First-principles data

Compound; Space group; System; Functional; Remark; Result; lab value
palladium iodate; Pbca; r2SCAN+rVV10 optimized structure; HISS; -; calculated minimum direct band gap 4.04 eV; -
skutterudite CeRu4P12; -; -; revTPSS; -; site-resolved spin magnetic moment of Ce 0.00 μB; -
CsCl-type HfCo; -; -; r2SCAN; -; formation enthalpy -0.43 eV per atom; formation enthalpy -85.7 kJ/mol (by direct synthesis calorimetry)
Al2W3O12; Pbcn; -; r2SCAN+D3; "D3 may have made this false; the highest of several in any direction"; longitudinal optical phonon frequency at the Γ point 1065 1/cm; -
FeSi-type PtAl; -; -; optB86b-vdW; -; unit-cell edge length a 4.893 Å; a = 4.85 Å (cubic)
Rh2Si; Pnma; -; rVV10; -; volume per atom 13.8 Å^3/atom; -
potassium peroxide; Cmce; -; r2SCANh; -; formation enthalpy -1.16 eV per atom; formation enthalpy -494.1 kJ/mol, or -1.28 eV/atom (298.15 K)
gallium(III) phosphide; -; -; BEEF-vdW, with its ensemble's spread; -; formation enthalpy -0.44 eV per atom; formation enthalpy -24.4 kcal/mol, or -0.529 eV/atom (sphalerite, 298 K, dissociation pressure)
Rb2In2(Te4O10)(TeO3)2; P-1; -; rVV10; -; calculated minimum direct band gap 2.85 eV; -
rock-salt CoO; Fm-3m; on the r2SCAN+U structure; G0W0 from r2SCAN; by VASP; calculated VBM–CBM gap 2.17 eV; -
MnPt; P4/mmm; -; r2SCAN+rVV10, corrected for spin-orbit coupling; -; formation enthalpy -0.73 eV per atom; -
nickel subsulphide; R32; -; r2SCAN; -; "unit-cell edge length a 5.682 Å; c-axis lattice parameter 7.045 Å"; a = 5.748, c = 7.124 Å (X-ray powder diffraction with internal standard)
K2FeGe3Se8; P21; -; PBEsol; in its own antiferromagnetic order; net magnetic moment μ 0.00 μB per atom; -
matlockite-type BaClF; P4/nmm; -; BEEF-vdW; -; "C33 52.5 GPa; C44 17.7 GPa; C66 19.5 GPa"; C33 65.6 GPa (sound velocities), C44 20.4 GPa (sound velocities), C66 23.8 GPa (sound velocities)
cubic double perovskite barium magnesium tungstate; -; -; r2SCAN+D3; without LO-TO splitting; top zone-centre optical mode 819 1/cm; highest zone-centre phonon 813 cm⁻¹ (powder, Raman)
BaDy2CuO5; Pnma; -; B3LYP; 4f levels left out; calculated VBM–CBM gap 3.66 eV; -
aluminum oxide chloride; Pmmn; r2SCAN+rVV10 optimized structure; diffusion Monte Carlo; -; E_coh 5.21 eV per atom; -
BaGa2Ge2O8; P21/c; -; PBE; -; formation enthalpy -2.01 eV per atom; -
ZnTe; F-43m; -; r2SCAN0; -; "modulus of elasticity in shear (isotropic) 26.0 GPa; E_iso 66.9 GPa; ν_iso 0.284; C11 74.3 GPa; C12 40.3 GPa; C13 40.3 GPa"; shear modulus 23.5 GPa, Young's modulus 61.1 GPa, Poisson's ratio 0.3 (isotropic average of measured elastic constants), C11 71.3 GPa (cubic), C12 40.78 GPa (cubic, single crystal, 298 K, constant E)
iodine chloride; P21/c; -; rev-vdW-DF2; -; "unit-cell edge length a 11.766 Å; b lattice parameter 4.310 Å; c-axis lattice parameter 11.828 Å; lattice parameter β 116.90 degrees"; -
wolframite-type nickel(II) tungstate; -; -; LDA; the highest of several in any direction; longitudinal optical phonon frequency at the Γ point 817 1/cm; -
green phase Er211; -; -; r2SCAN0; 4f levels left out; calculated minimum direct band gap 5.27 eV; -
(NH4)6Sb4(SO4)3F12; P3; -; HSE06; it relaxed far from the starting structure; volume per atom 10.9 Å^3/atom; -
CuAlTe2; I-42d; -; PBEsol; -; "unit-cell edge length a 5.994 Å; c-axis lattice parameter 11.948 Å"; a = 5.96, c = 11.77 Å (chalcopyrite, 298 K)
antimonselite (antimony(III) selenide); -; r2SCAN+rVV10 optimized structure; G0W0 from HSE06; -; calculated minimum direct band gap 1.60 eV; smallest direct gap 1.17 eV (orthorhombic, 298 K)
huntite-type gadolinium iron borate; -; -; r2SCANh; in its own antiferromagnetic order; net magnetic moment μ 0.00 μB per atom; -
nickel thiophosphate; C2/m; -; HSE06; -; calculated minimum direct band gap 3.14 eV; band gap 1.6 eV (monoclinic, approximate)
sulvanite (Cu3VS4); -; r2SCAN-optimized structure; HISS; -; calculated minimum direct band gap 2.61 eV; -
BaLa2In2S7; Pbam; -; revPBE+D3; -; "unit-cell edge length a 11.493 Å; b lattice parameter 12.264 Å; c-axis lattice parameter 4.045 Å"; -
B1 manganese monoxide; -; -; PBE0; -; volume per atom 10.9 Å^3/atom; volume 11.02 Å³/atom (diffraction)
CsLaP4O12; P21; -; PBE0; -; calculated VBM–CBM gap 7.91 eV; -
rock-salt europium(II) telluride; -; -; r2SCAN; -; net magnetic moment μ 3.50 μB per atom; -